DFT results

Experimentally, TiTe2 (P-3m1) has a bulk modulus of 28.6 GPa (1T, CdI2-type trigonal, powder, high-pressure synchrotron XRD). CdI2-type titanium(IV) telluride was studied in r2SCAN+D4, where its bulk modulus equals 28 GPa.
Al₃Zn₅Cu₃ (R3m) was studied in r2SCAN meta-GGA, where its magnetic moment equals 0.00 μB per atom.
The (105) surface of Hg2In4Sn3 (I4/mmm) was studied in r2SCAN meta-GGA (remark: perhaps lowered by a distortion), where its surface energy equals 0.20 J/m².
Within r2SCAN meta-GGA, SrB6O4N4 (C2/c) (temperature: 300) is found to have a lattice thermal conductivity in its best direction at 300 K by the Boltzmann equation in r2SCAN of 18.05 W/(m K), a mean lattice thermal conductivity with one isotope of each element at 300 K by the Boltzmann equation in r2SCAN of 11.16 W/(m K), a share of the heat-carrying phonons' scattering that is by four-phonon collisions at 300 K by the Boltzmann equation in r2SCAN of 17.3 %, a free path beyond which half of the heat is carried at 300 K by the Boltzmann equation in r2SCAN of 11.5 nm, a lattice thermal conductivity along a at 300 K by the Boltzmann equation in r2SCAN of 6.18 W/(m K) and a lattice thermal conductivity along b at 300 K by the Boltzmann equation in r2SCAN of 18.05 W/(m K).
RhPtSe₂ (R3m) was studied in rev-vdW-DF2, where its volume equals 19.7 Å³ per atom.
GaAs₅ (Pbam) was studied in r2SCAN+rVV10, where its density equals 5.16 g/cm³, its energy above competing phases equals 93 meV/atom and its cohesive energy equals 3.11 eV/atom.
Within isotropic Eliashberg theory in r2SCAN, V2RuSi (Pma2) (spin-orbit: if heavy) is found to have a superconducting temperature by isotropic Eliashberg theory in r2SCAN, with any correction for spin-orbit coupling of 0.8 K.
BiSbTe₃ (C2/m) was studied in r2SCAN+rVV10, where its shear modulus equals 17 GPa and its Young's modulus equals 41 GPa.